Computed values

Calculations on MgLi2S2 (space group P-3m1, no. 164) with DFT-r2SCAN yield a density of 2.11 g/cc, a formation energy with respect to competing phases of 21 meV/atom and a cohesive energy of 3.71 eV/atom.
With DFT-PBE, we obtain for LiSr2Sn3 (space group Pmmn) an E_f of -0.57 eV/atom.
Calculations on CrCo2O6 (space group P-31m, no. 162) with DFT-r2SCAN yield a mean atomic volume of 8.6 Å3/atom.
Calculations on ReAlBi2O8 (space group Pm, no. 6) with DFT-r2SCAN yield an E_f of -1.87 eV/atom.
With r2SCAN+rVV10, we obtain for In6LuP7S28 (space group I-4, no. 82) (remark: without LO-TO splitting) a maximum zone-center phonon frequency (no LO-TO splitting) of 568 cm-1.
Calculations on In2Zn2Lu (space group I4/mmm, no. 139) with DFT-PBE yield a density of 8.31 g/cc, a formation energy with respect to competing phases of 113 meV/atom, a cohesive energy of 2.37 eV/atom and a DOS at the Fermi level of 0.21 per eV per atom.
With derived from VASP (r2SCAN) and from harmonic phonons (PBEsol), we obtain for SmCuO3 (space group R-3c) a ρc_v (PBEsol, harmonic, 298 K) of 3.09 MJ/(m³·K).
Calculations on InFe2O4 (space group C2/m, no. 12) with r2SCAN, at 0 K, by one route yield a spontaneous polarization P_s of 0.0 μC/cm².
Calculations on rock-salt ZrH (space group Fm-3m) with DFT-r2SCAN yield an E_f of -0.36 eV/atom.
With DFT-r2SCAN, we obtain for PtCaO2 (space group P4/mmm, no. 123) a theoretical bandgap of 0.00 eV.
Calculations on arsenopyrite-type FeAsSe with DFT-r2SCAN yield a theoretical bandgap of 0.95 eV. Experimentally, it has a band gap of 0.6 eV (Arrhenius slope of resistivity).
Calculations on IrPtBa2N2 (space group P42/mmc, no. 131) with DFT-r2SCAN yield a density of 9.13 g/cc, a formation energy with respect to competing phases of -39 meV/atom, a cohesive energy of 5.16 eV/atom and a DOS at the Fermi level of 0.25 per eV per atom.